Calculated properties

crystal & space group & case & observed & method & remark & mean atomic volume [Å³/atom] \\
\hline
Hg2Cd2MgSe5 & C2/m & - & - & DFT (r2SCAN) & - & 23 \\
C5FeO5 & C2/c & +1.2% biaxial strain in the (100) plane & unstrained C5FeO5 (C2/c): volume = 16.01 Å³/atom (diffraction) & r2SCAN+D3(BJ) & - & 15 \\
C16H12N8O2 & P-1 & - & - & r2SCAN+D3(BJ) & - & 10 \\
In3Al4As4Bi3 & R3m & - & - & PET-OMat-S (machine-learned potential) & - & 30 \\
ZrGe & Pnma & -0.75% biaxial strain in the (001) plane & - & CHGNet 0.3.0 (machine-learned potential) & - & 19 \\
BiBa2AsO6 & Fm-3m & - & - & MACE-MPA-0 (machine-learned potential) & - & 15 \\
Mo2TiGe2 & P4/mbm & - & - & PET-MAD-S 1.6 (machine-learned potential) & - & 15 \\
Sc2CuAgO4 & P-6m2 & - & - & DFT (PBEsol) & - & 13 \\
CoFe6 & R-3m & - & - & rVV10 & - & 12 \\
Ag3Au2Sc2 & C2/m & - & - & DFT (r2SCAN) & - & 18 \\
Mo3NbTa2 & I4/mmm & - & - & MACE-MPA-0 (machine-learned potential) & - & 17 \\
PbIn4Au2 & I4mm & - & - & PET-OMAD-S (machine-learned potential) & - & 23 \\
Ti3SrBa2O9 & Amm2 & -1.5% biaxial strain in the (010) plane & - & DFT (PBEsol) & - & 12 \\
Mn3STe2 & Imm2 & - & - & PET-OMat-S (machine-learned potential) & not the ground state & 28 \\
W5Ti4 & P-3m1 & -2% biaxial strain in the (10-10) plane & - & PET-OMAD-S (machine-learned potential) & - & 15 \\
InCdZnNaS4 & P1 & P1 order with 80% unlike pairs & - & DFT (PBEsol) & doubtful: it relaxed to a cell whose proportions differ from the given one's by over 8% & 23 \\
Ag2Co3Mo2 & R3m & - & - & MACE-MPA-0 (machine-learned potential) & - & 14 \\
HfBr2I2 & Cmmm & - & - & r2SCAN+D3(BJ) & - & 35 \\
Co4MoNb5 & P4/mmm & -0.5% biaxial strain in the (001) plane & - & DFT (r2SCAN) & - & 14 \\
Hf4ZrTi3O4 & Cm & -0.8% biaxial strain in the (010) plane & - & DFT (PBEsol) & - & 14 \\
Cu3Ni3Ti2 & R32 & - & - & AM05 & - & 12 \\
C12H16Cl4N2O6Pt & P-1 & at 2 GPa & C12H16Cl4N2O6Pt (P-1) at ambient pressure: volume = 11.36 Å³/atom (173 K, diffraction) & DFT-LDA & - & 9 \\
BaCuPS4 & I-4 & +3% biaxial strain in the (001) plane & - & hybrid DFT (HSE06) & - & 27 \\
WInN3 & Pmc21 & +1% biaxial strain in the (001) plane & - & DFT (PBEsol) & - & 12 \\